DFT results

Within a learned potential, on a structure that the potential relaxed and DFT didn't, triclinic FeAsO4 in P-1 is found to have an equilibrium volume V0 from ML force field relaxation only (no DFT relaxation) of 13.08 A^3/atom, an E_f (MLIP energy and geometry, not DFT-relaxed) of -1.575 eV per atom and a ML-potential decomposition energy (negative if stable, structure relaxed by the potential and not by DFT) of 8 meV/atom. Experimentally, FeAsO4 (P21/c) has a volume of 12.36 Å³/atom (diffraction) and a formation enthalpy of -899 kJ/mol (298.15 K, calorimetry). tetragonal Ir2ScSi2 in I4/mmm was studied in GGA-PBEsol, where its net magnetization equals 0.0 Bohr magnetons per atom. beta-Li3N (ion: Li, by: vacancy) was studied in the learned potential PET-MAD (on structures that it relaxed and DFT didn't), where its lithium vacancy migration energy Em (machine-learning interatomic potential) equals 0.11 eV and its Li vacancy migration barrier for 3D diffusion (machine-learning potential) equals 0.11 eV. Within r2SCAN+rVV10, monoclinic TaTiS4 in Cm is found to have a volumetric mass density of 5.04 g/cm3, a formation energy with respect to competing phases of 96 meV/atom, an energy of cohesion of 5.53 eV per atom and a total DOS at the Fermi energy of 0.18 per eV per atom. Within RPBE, the (103) face of tetragonal Cu2LaSi2 in I4/mmm (remark: on (103), nearest to Si) is found to have a dissociative adsorption barrier of gas-phase N2 (RPBE) of 1.47 eV, a ΔE‡(N2* dissociation, RPBE) of 1.60 eV, a RPBE transition-state energy for N2 dissociation of 1.47 eV and a dissociative chemisorption energy of N2 with fragments on neighbouring sites at the RPBE level of -0.15 eV. The (110) face of cubic Pt3K in Pm-3m was studied in r2SCAN+rVV10, where its work function φ equals 2.9 eV. CuInS2 grown in a hydrogen ambient (10^−2 bar, 950 °C, anion share 1, Cu share 1) with Li at a doping level of 10^20.7 cm⁻³ and given a post-growth anneal at 400 °C was studied in r2SCAN (remark: hydrogen from H2 or its compound with the anion, whichever gives it the lower chemical potential), where its common logarithm of the number of holes per cubic centimeter equals 21.04, its log₁₀(compensating charge density/cm⁻³) equals 17.94 and its supersaturation (μ − μ_sat) equals -0.570 eV. Within GGA-PBE, tetragonal BePt2 in I4/mmm is found to have a volumetric mass density of 17.10 g/cm3, a formation energy with respect to competing phases of -67 meV/atom, an energy of cohesion of 5.50 eV per atom and a total DOS at the Fermi energy of 0.37 per eV per atom. Within PBEsol ΔSCF, monoclinic Sr3H10B2F2 in C2/m (site: Sr1) is found to have a Stokes shift energy of trivalent cerium of 0.42 eV. the NbN/AlN/GaN heterostructure at −2.4% strain with 12 monolayers of AlN and In in atomic layer 3 of the channel was studied in PBE (remark: planes in order from the GaN), where its minimum rumpling of a nitride plane equals 0.61 angstrom. Within r2SCAN+rVV10, the (201) face of monoclinic La8Ca3N9H2 in C2/m is found to have a surface energy γ of 0.9 J m⁻². Within r²SCAN, tetragonal Ni2LaP2 in I4/mmm is found to have an atomic volume of 16 A^3/atom. In the lab, Ni2LaP2 (I4/mmm) shows a volume of 15.47 Å³/atom (diffraction). Within HSE (25% exact exchange, 33% in cubic BN) defect energies in mass action, B-doped diamond (C) with a dopant concentration of 10^19.4 cm⁻³, annealed at 575 °C after growth at 1700 °C and a hydrogen pressure of 10^−3 bar (remark: hydrogen from H2 or its compound with the anion, whichever gives it the lower chemical potential) is found to have a common logarithm of the number of holes per cubic centimeter of 17.72, a log₁₀ of the solute saturation concentration in cm⁻³ of 19.82 and a supersaturation (μ − μ_sat) of -0.301 eV. Within r²SCAN, HfO2: polar orthorhombic HfO2 with 1 C and 1 Zr added, and 1 Hf and 2 O removed, in charge state +2, structure 63090c is found to have a ΔE vs. initial structure of -0.44 eV. Within r²SCAN, orthorhombic InPtLaGe in Immm is found to have a formation energy of -0.9 eV per atom. The (20-1) face of monoclinic Al3GaO6 in Cm was studied in r²SCAN, where its surface energy γ equals 1.4 J m⁻².